DFT results

compound; space group; system; theory; remark; calculated smallest direct gap [eV]; observed
cubic SrTiO3; Pm-3m; +2.4% uniaxial strain along [111]; PBE0; -; 4.276; unstrained SrTiO3 (cubic perovskite, Pm-3m): smallest direct gap = 3.75 eV (Γ-Γ)
Ge3SO6; Cmcm; at 2 GPa; LDA; -; 2.702; -
cubic CaTiO3; Pm-3m; -; HSEsol; -; 3.845; CaTiO3 (orthorhombic perovskite, Pnma): smallest direct gap = 3.5 eV (Gamma-Gamma, approximate)
KCl; Fm-3m; at 3 GPa; rev-vdW-DF2; -; 5.485; KCl (Fm-3m) at ambient pressure: band gap = 8.7 eV
GaBP2; P3m1; +2% biaxial strain in the (0001) plane; SCAN; -; 1.119; -
SnSiO4; Cmmm; -; GW (G₀W₀@PBE); -; 4.394; -
Ge3Si5; Amm2; +2% biaxial strain in the (100) plane; PBEsol; doubtful: the gap is so narrow that the bands may be crossed or inverted; 0.295; -
ZrTiO4 (zirconium titanate); Cmmm; +0.75% shear strain between [100] and [001]; RPBE; -; 2.179; unstrained ZrTiO4 (alloy, Pbcn): band gap = 3.65 eV (diffuse reflectance at room temperature)